HfZr2In3C6 [Pm]
functional: PET-OMAD-S (machine-learned potential)
atomic volume: 13.1 Å³/atom

Si2CGe [P63mc]
functional: PBEsol
atomic volume: 15.2 Å³/atom

Mn3ZnN [Pm-3m]
functional: LDA
atomic volume: 10.0 Å³/atom

alpha-Ga2O3
functional: PBEsol
atomic volume: 9.7 Å³/atom
experiment: Ga2O3 (C2/m): volume 10.44 Å³/atom (273 K, diffraction)

TiCrV2O8 [C2/m]
functional: PBE
atomic volume: 12.1 Å³/atom

SnO2 [P3121]
functional: PBE
atomic volume: 18.3 Å³/atom
experiment: SnO2 (P42/mnm): volume 11.92 Å³/atom (diffraction)

TaWMoP3 [Pm]
functional: PBE
atomic volume: 15.0 Å³/atom

CuSe [F-43m]
functional: PET-MAD-S 1.6 (machine-learned potential)
atomic volume: 20.0 Å³/atom
experiment: CuSe (P63/mmc): volume 19.31 Å³/atom (diffraction)

orthorhombic NiGe [Pnma]
functional: PET-OMat-S (machine-learned potential)
atomic volume: 13.6 Å³/atom
experiment: volume 13.40 Å³/atom (diffraction)

Sc2AlInN4 [Cmmm]
functional: SevenNet-l3i5 (machine-learned potential)
atomic volume: 11.1 Å³/atom

InSe [R3m]
functional: PET-OMAD-S+D3(BJ) (machine-learned potential)
atomic volume: 27.3 Å³/atom

TiAl2GaO6 [R3]
functional: SevenNet-l3i5 (machine-learned potential)
atomic volume: 9.6 Å³/atom

GaP
functional: r²SCAN
atomic volume: 20.6 Å³/atom
experiment: volume 20.24 Å³/atom (diffraction)

TaNb2Ge6 [C222]
functional: PBE
atomic volume: 16.4 Å³/atom

Zr3SnSi4S2O14 [Pm]
functional: MACE-MPA-0 (machine-learned potential)
atomic volume: 12.9 Å³/atom

CdHg5Te6 [P1]
functional: PET-OMAD-S (machine-learned potential)
atomic volume: 29.9 Å³/atom

LiAg [P4/mmm]
functional: PET-MAD-S 1.6 (machine-learned potential)
atomic volume: 15.6 Å³/atom
experiment: LiAg (Pm-3m): volume 15.90 Å³/atom (diffraction)

RbCaCl3 [Pm-3m]
functional: SevenNet-l3i5+D3(BJ) (machine-learned potential)
atomic volume: 30.7 Å³/atom

NaLiNb2O6 [R3]
functional: SevenNet-0 (machine-learned potential)
atomic volume: 12.6 Å³/atom

rock-salt CsF [Fm-3m]
functional: r²SCAN
atomic volume: 27.2 Å³/atom
experiment: volume 27.11 Å³/atom (diffraction)

beta′-AgZn [Pm-3m]
functional: PET-OMat-S (machine-learned potential)
atomic volume: 16.1 Å³/atom
experiment: volume 15.72 Å³/atom (diffraction)

Sc2Ge2Se5 [P-3m1]
functional: rev-vdW-DF2
atomic volume: 23.5 Å³/atom

CsK3Se5S [P1]
functional: PET-OMAD-S+D3(BJ) (machine-learned potential)
atomic volume: 28.0 Å³/atom

HfZrTi2O8 [Imm2]
functional: PET-OMat-S+D3(BJ) (machine-learned potential)
atomic volume: 11.6 Å³/atom